First-principles data

Calculations on Al4P2AsSb in Pm with PET-OMat-S+D3(BJ) (machine-learned potential) yield a formation enthalpy of -0.3 eV atom⁻¹. With PBEsol, we obtain for a Sc substitutional on Y (ScY) in AlRu3SiY in P-6m2, No. 187 (1 of 6 replaced) a substitution energy of 0.7 eV. With HSE06, we obtain for CoCr4MgO8 in F-43m, No. 216 (remark: not the ground state) a calculated maximum gap around the Fermi energy of 4.163 eV, a calculated HOMO-LUMO energy gap ΔEHL of 4.163 eV and a max. atomic spin moment ms of 2.910 μB. With PBEsol, we obtain for a (110)-oriented film of AgLi (approximately 11 Å thick) an a-axis lattice constant of 3.141 Å, a cell length b of 4.442 Å, an avg. NN distance rNN of 2.660 Å and a separation of the outermost nuclei along the surface normal of 9.124 Å. Calculations on ordered In0.5Ga0.5AlO3 in R3, No. 146 with PBE yield a me* of 0.28 m_e. With r2SCAN, we obtain for the ordered Ge0.25Si0.75(11-20) surface in R3m, No. 160 (9.7 Å film with H-terminated surfaces) a VBM depth below vacuum of 4.8 eV. Calculations on a neutral Hf vacancy in HfN in P63/mmc (under +1% of biaxial strain in the (0001) plane, 36-atom cell) with PBEsol yield a DOS near EF (about ±0.4 eV) of 0.239 states/eV per atom. Calculations on hexagonal diamond Sn in P63/mmc with LDA yield an a-axis lattice constant of 4.559 Å and a lattice parameter c of 7.496 Å. Calculations on a (10-10)-oriented film of AuCuSn2 (thickness ≈ 8 Å, Ag substituted for the outermost Sn) with PBE yield a work function of 4.3 eV. With MACE-MPA-0 (machine-learned potential), we obtain for diamond-cubic Ge in Fd-3m an atomic volume of 23 Å³ per atom. As measured, it has a volume of 22.64 Å³/atom (298 K, diffraction). With PBEsol, we obtain for As2MgP4Zn2 in P-42m, No. 111 a DOS near EF (about ±0.4 eV) of 0.266 states/eV per atom. Calculations on an atomically thin sheet of arsenic triselenide in P2_1/c, No. 14 (1 ML) with PBE+D3(BJ) yield a formation enthalpy of 0.1 eV atom⁻¹.